MACE-MPA-0 (machine-learned potential) gives rutile SnO<sub>2</sub> in P4<sub>2</sub>/mnm (+2% biaxial strain parallel to (001)) (remark: without LO-TO splitting) a top zone-centre optical mode of 675 1/cm. In experiments on unstrained SnO2 (rutile, P42/mnm), the highest zone-centre phonon is 779.2 cm⁻¹ (powder, Raman).

SevenNet-0 (machine-learned potential) predicts that cubic antiperovskite Ca<sub>3</sub>GeO in Pm-3m has a formation energy from the elements of -1.60 eV/atom.

PW91 gives Zn3As2 in Pn-3m a volume of 21.2 Å³ per atom. Measurements on it find a volume of 19.61 Å³/atom (diffraction).

DFT-PBEsol gives KTaO<sub>3</sub> in Pm-3m (-1.5% strain applied along the [110] axis) a strain energy per atom of 2.733 meV per atom and a σ<sub>uniaxial</sub> (tensile > 0) of -4.375 GPa.

PBE+D3(BJ) predicts that ordered Sb<sub>2</sub>S<sub>1.5</sub>Te<sub>1.5</sub> in C2/m (+2% biaxial strain parallel to (001)) has a volume of 29.0 Å³ per atom.

DFT-PBEsol gives Hf<sub>3</sub>SiNb<sub>2</sub>N<sub>6</sub> in P-3m1 (+1.5% strain applied along the [11-20] axis) a c-axis lattice parameter of 15.42 Å, a ρ<sub>calc</sub> of 10.89 g/cm3, a ⟨d<sub>NN</sub>⟩ of 2.132 Å, a min. Si–1NN distance of 2.018 Å, a longest Si–neighbour distance in the first coordination sphere of 2.056 Å and an average transverse strain of -0.432 %.

MACE-MPA-0 (machine-learned potential) gives La<sub>2</sub>ScAlO<sub>6</sub> in P-6m2 a formation energy from the elements of -3.44 eV/atom.

DFT (LDA) gives ordered AlP<sub>0.375</sub>As<sub>0.625</sub> in Pm a hole effective mass m<sub>h</sub>* harmonically averaged over directions of 0.279 mₑ.

DFT-PBE gives Pt2GeSi in P4/mmm (at 8 GPa) a ρ<sub>calc</sub> of 13.64 g/cm3, a ⟨d<sub>NN</sub>⟩ of 2.629 Å and a mean bond length between the Pt site and its 12 nearest neighbours of 2.788 Å.

MACE-MPA-0 (machine-learned potential) predicts that CuMn<sub>4</sub>FeS<sub>8</sub> in F-43m has a formation energy from the elements of -0.53 eV/atom.

PET-OMat-S (machine-learned potential) gives RuCoNi in I4mm a formation energy from the elements of 0.14 eV/atom.

SevenNet-0 (machine-learned potential) gives rock-salt MgO a B<sub>0</sub> of 130 GPa. Experiment gives MgO (Fm-3m) a bulk modulus of 163 GPa (periclase, adiabatic).

BLYP gives CuScF<sub>2</sub>Br<sub>2</sub> in P4mm (remark: doubtful: it includes the strain energy of another functional's geometry) a formation energy from the elements of -2.19 eV/atom.

DFT-r2SCAN gives SnSi3Ge4 in Pm a ρ<sub>calc</sub> of 4.463 g/cm3 and a ⟨d<sub>NN</sub>⟩ of 2.422 Å.

rVV10 gives orthorhombic FeSe in Cmme (+0.75% biaxial strain parallel to (001)) a volume of 19.6 Å³ per atom. Experimentally, unstrained FeSe (P4/nmm) has a volume of 19.65 Å³/atom (293 K, diffraction).

DFT (LDA) predicts that CaSnO<sub>2</sub> in P4mm (remark: doubtful: it includes the strain energy of another functional's geometry) has a formation energy from the elements of -2.26 eV/atom.

rev-vdW-DF2 gives Ti<sub>2</sub>CrS<sub>2</sub>Se<sub>4</sub> in P3m1 a ρ<sub>calc</sub> of 4.872 g/cm3, a ⟨d<sub>NN</sub>⟩ of 2.467 Å, a unit cell dimension a of 3.454 Å, a c-axis lattice parameter of 17.41 Å and a mean bond length between the Cr site and its 6 nearest neighbours of 2.425 Å.

DFT-PBE predicts that AlN in F-43m (remark: without LO-TO splitting) has a top zone-centre optical mode of 636 1/cm. In experiments on AlN (F-43m), the highest zone-centre phonon is 646 cm⁻¹ (film, infrared spectroscopic ellipsometry).

CHGNet 0.3.0 (machine-learned potential) gives Ba<sub>2</sub>SnTiO<sub>6</sub> in P4/mmm (+0.5% biaxial strain parallel to (110)) a strain energy per atom of 0.595 meV per atom and a mean in-plane stress σ<sub>∥</sub> (positive = tensile) of 1.334 GPa.

DFT-r2SCAN gives Ca<sub>2</sub>SrTi<sub>3</sub>O<sub>9</sub> in Amm2 a formation energy from the elements of -3.45 eV/atom.

PET-MAD-S 1.6 (machine-learned potential) predicts that AgCdInSb2 in Cmc21 (+2% biaxial strain in the (001) plane) (remark: doubtful: it relaxed to a cell whose proportions differ from the given one's by over 8%) has a volume of 27.5 Å³ per atom.

DFT-PBEsol predicts that Fe4Co3Pd in Im-3m (on the lattice of Fe4Co3Ni) has a total magnetic moment per atom of 2.05 Bohr magnetons per atom.

MACE-MPA-0 (machine-learned potential) predicts that ordered Cd<sub>0.2</sub>Zn<sub>0.8</sub>Se in I-4m2 (-2% strain applied along the [001] axis) has a strain energy per atom of 1.114 meV per atom and a σ<sub>uniaxial</sub> (tensile > 0) of -0.691 GPa.

PET-OMAD-S (machine-learned potential) gives HfO<sub>2</sub> in Pca2<sub>1</sub> (+1% strain applied along the [100] axis) a strain energy per atom of 1.065 meV per atom and a σ<sub>uniaxial</sub> (tensile > 0) of 3.119 GPa.